PBEsol gives the (010) surface of Ti3Mo2Pt in Cmmm (19.9 Å film) an E_surf of 2.36 J/m2.
PET-MAD-S 1.6 (machine-learned potential) gives a neutral Pt-on-Te antisite in Ti6PtTe2 in P-62m (27-atom cell, from the pure elements) a formation energy of -0.14 eV.
optB88-vdW gives a germanium-on-gallium substitution (site 3 of 3) in tetragonal Ca-Cu-Zn-Ga compound Ca2Cu3ZnGa4 in P-4m2 (1/16 substitution) (remark: doubtful: it includes the strain energy of another functional's geometry) a substitutional energy of -0.09 eV.
PBEsol+SOC gives orthorhombic UBN(100) surface in Cmcm (film thickness 3.5 Å) a work function of 3.29 eV.
r2SCAN+SOC predicts that rhombohedral Ta-Mo compound Ta5Mo2 in R-3m has a calculated band gap E_g of 0.00 eV.
In experiments on HfGe (Pnma), the band gap is 0 eV (metallic, no gap). HSE06 predicts that cubic hafnium germanide (HfGe) in Fm-3m has a calculated band gap E_g of 0.00 eV.
r2SCAN predicts that monoclinic potassium europium palladium oxide (KEuPdO3) in C2/m (remark: doubtful: so small a gap may close between the k-points) has a calculated band gap E_g of 0.08 eV.
PBEsol predicts that a neutral Ga vacancy in Y3Zn2Ga in P-3m1 (36-atom cell) has an avg. 1NN radial relaxation around the defect (+ outward, − inward) of -0.023 Å and a largest host-atom relaxation distance of 0.031 Å.
r2SCAN predicts that a cobalt-on-titanium substitution in L12 TiPt3 (1/8 substitution) has a spin polarisation in the vicinity of the Fermi level of -14.73 %, a net magnetic moment of the simulation cell (spin only) of 2.745 μ_B and a highest spin moment of any atom of 2.229 μ_B.
HSE06 predicts that a neutral Pb-on-Ca antisite in CaPbTi2O6 in P4mm (40-atom cell) has a calculated largest spacing between adjacent energy levels near the Fermi level of 3.273 eV and a calculated HOMO-LUMO gap of 3.273 eV.
PET-OMAD-S (machine-learned potential) predicts that tetragonal Mg-Nb-Rh compound MgNb2Rh3 in P4/mmm has a c44 of 81.45 GPa, a Poisson's ratio from the Hill-averaged bulk and shear moduli of 0.334, a longitudinal wave velocity of the polycrystalline aggregate of 5.159 km/s, a transverse wave speed c_T in a polycrystalline solid of 2.575 km/s and a Θ_D (elastic) of 347.2 K.
PBEsol gives a tantalum-on-tungsten substitution in tetragonal W-Rh-Sn compound WRh6Sn in P4/mmm (1/4 substitution) a D(E) averaged from about 0.4 eV below to about 0.4 eV above E_F of 0.711 states/eV per atom.
HSE06 gives tetragonal Mn-Ga-Sn compound MnGaSn(001) surface in I4/mmm (film thickness 12.2 Å) (remark: doubtful) a work function of 4.73 eV.
In experiments on LiLaGe2 (Pnma), a = 7.841, b = 4.006, c = 10.876 Å (200 K, diffraction, on the paper's own axes). r2SCAN gives LiLaGe2 in Pnma an a of 7.910 Å, a b of 4.013 Å, a c-axis lattice parameter of 10.91 Å, a density of 5.584 g/cm^3, a mean distance to the closest neighbouring atom of 2.708 Å and a smallest interatomic separation of 2.532 Å.
PBEsol predicts that a (100)-oriented surface of tetragonal niobium germanide (Nb3Ge2) in P4/mbm (film thickness 3.4 Å) has a D(E) averaged from about 0.2 eV below to about 0.2 eV above E_F of 1.073 states/eV per atom.
TM gives the (110) surface of AgBSe2 in I-42d (4.0 Å film) an ionization potential (IP) of 5.92 eV.
MACE-MPA-0 (machine-learned potential) predicts that a (100)-oriented surface of orthorhombic beryllium mercury sulfide (BeHgS2) in Pna21 (film thickness 12.8 Å) has an E_surf of 0.26 J/m2.
HSE06 predicts that a (100)-oriented surface of tetragonal beryllium cadmium sulfide (BeCd3S4) in I-42m (film thickness 14.0 Å) has a calculated band gap E_g of 1.66 eV.
r2SCAN+rVV10 predicts that a neutral Se interstitial in ScSb3Se3Te3 in Cm (30-atom cell, from the pure elements) (remark: doubtful: it includes the strain energy of another functional's geometry) has a formation energy of 1.53 eV.
PBEsol gives Ni2PtAg5 in Cmmm a D(E) averaged from about 0.4 eV below to about 0.4 eV above E_F of 1.046 states/eV per atom, an isotropic shear modulus μ (Hill approximation) of 46.21 GPa, an E_Hill of 125.9 GPa, a max. Γ phonon freq. (computed cell) of 212.2 cm^-1, a mixing energy relative to Pt3Ag5 and Ni3Ag5 in the Cmmm structure of -14.34 meV atom⁻¹ and a Poisson's ratio from the Hill-averaged bulk and shear moduli of 0.363.
PBEsol predicts that Sr2IrGaO6 in C2/m has a D(E) averaged from about 0.4 eV below to about 0.4 eV above E_F of 0.474 states/eV per atom, a spin polarisation in the vicinity of the Fermi level of -23.95 % and a highest spin moment of any atom of 0.718 μ_B.
PBEsol gives a neutral nitrogen vacancy (site 1 of 3) in monoclinic Zr7CN6 in C2/m (relative to the pure elements, supercell of 42 atoms) a formation energy of 3.34 eV.
PBEsol+DMFT gives a neutral La interstitial in La3CrAlS7 in P63 (24-atom cell) a maximum long-time d-shell magnetic moment in the paramagnetic phase of 4.552 μ_B and a max. instantaneous d moment of 4.606 μ_B.
MS-B86bl gives a sulfur-on-nitrogen substitution (site 3 of 4) in trigonal Ta3Nb4C3N4 in P3m1 (8.33% S doping) a D(E) averaged from about 0.4 eV below to about 0.4 eV above E_F of 0.417 states/eV per atom.